Computed values

r2SCAN+rVV10 predicts that C6H6Br3N (P21/m) has a m_h* (9° from a) of 1.5 mₑ, a hole effective mass along the b axis of 2.2 mₑ and a valence-band hole effective mass at an angle of 9° to the reciprocal axis c* of 11 mₑ.
DFT-r2SCAN predicts that GaAgLa (P-6m2, #187) has a stiffness coefficient c11 of 133 GPa, a stiffness coefficient c12 of 52.4 GPa, a stiffness coefficient c13 of 44.3 GPa, a stiffness coefficient c33 of 69.5 GPa and a stiffness coefficient c44 of 18.0 GPa.
DFT-r2SCAN gives AuCuRhLa2 (P21/m, #11) a PDOS(E_F) of lanthanum 5d orbitals per eV per atom of La of 0.92, a PDOS(E_F) of lanthanum 4f orbitals per eV per atom of La of 0.087, a PDOS(E_F) of rhodium 4d orbitals per eV per atom of Rh of 0.31, a PDOS(E_F) of copper 3d orbitals per eV per atom of Cu of 0.11 and a PDOS(E_F) of gold 5d orbitals per eV per atom of Au of 0.064.
r2SCAN+rVV10 gives AuAlTe2 (Cc) a mean net atomic charge of Au from Bader analysis of -0.45 e, a mean net atomic charge of Al from Bader analysis of 2.01 e and a mean net atomic charge of Te from Bader analysis of -0.78 e.
DFT-r2SCAN predicts that CsAlBP2O9H (P21/c, #14) has a magnitude of C_Q(Al) of 2.34 MHz, an Al NQR frequency ν_NQR (highest line) of 0.649 MHz, a V_zz at the H nucleus of 4.40 ×10²¹ V/m², an EFG asymmetry parameter η at the H site of 0.07, a magnitude of C_Q(H) of 0.304 MHz and a H NQR frequency ν_NQR (highest line) of 0.233 MHz.
DFT-r2SCAN predicts that AlFeCo2 (P4/mmm, #123) has a formation energy per atom of -0.36 eV per atom. When AlFeCo2 (alloy, Pm-3m) is measured, the formation enthalpy is -90 kJ/mol (298 K, high-temperature direct synthesis calorimetry).
DFT-r2SCAN predicts that AlCo6Ge (P4/mmm, #123) has a DOS at the Fermi level of 0.66 per eV per atom.
r2SCAN+rVV10 gives the 237Np Mössbauer spectrum of Np2AgK2Se6 (P-1, #2) a neptunium isomer shift referenced to NpAl2 of -4 mm/s.
DFT-r2SCAN gives RhNiFe6 (Cmmm, #65) a wavelength of the dip in R(λ) of 390 nm and a reflectivity at the bottom of the spectral dip of 53 %.
DFT-r2SCAN gives AuCa2Ge (P4/mmm, #123) an average Bader volume of Ca of 13.9 Å3, an average Bader volume of Au of 32.7 Å3 and an average Bader volume of Ge of 33.6 Å3.
r2SCAN+rVV10 predicts that C21H15BrOS (P-1) has a formation energy per atom of -0.02 eV per atom.
r2SCAN+rVV10 gives RuZr6Br15 (Im-3m, #229) a PDOS(E_F) of zirconium 4d orbitals per eV per atom of Zr of 1.29, a PDOS(E_F) of ruthenium 4d orbitals per eV per atom of Ru of 0.027 and a PDOS(E_F) of bromine 4p orbitals per eV per atom of Br of 0.078.
r2SCAN+U gives Ni5O6 (C2/m, #12) a mean net atomic charge of Ni from Bader analysis of 1.37 e and a mean net atomic charge of O from Bader analysis of -1.14 e.
DFT-r2SCAN gives Sn2NiFeNb2 (I-42d, #122) a band gap pressure coefficient of 2.8 meV/GPa, a theoretical hydrostatic deformation potential of the gap (dE_g/dlnV) of -0.47 eV, a theoretical volume deformation potential of the minimum direct band gap of -0.59 eV and a modulus of hydrostatic compression of 164 GPa.
DFT-r2SCAN gives CuPd2Ni (Fm-3m, #225) a plasma energy ħω_p of 5.44 eV, a r.m.s. Fermi speed of 3.92 ×10⁵ m/s, a ρλ of 9.43 ×10⁻¹⁶ Ω m² and a current spin polarization of 45 %.
r2SCAN shifted to the HSE06 gap gives mercuric chromate (Cmcm, #63) a long-wavelength refractive index of 2.23, an optical dielectric constant of 4.95, a RI at 589 nm of 2.36, a birefringence in the long-wavelength limit of 0.034, a birefringence Δn at 589 nm of 0.049 and a photon energy at which the direct absorption coefficient reaches 1 μm⁻¹ of 3.13 eV.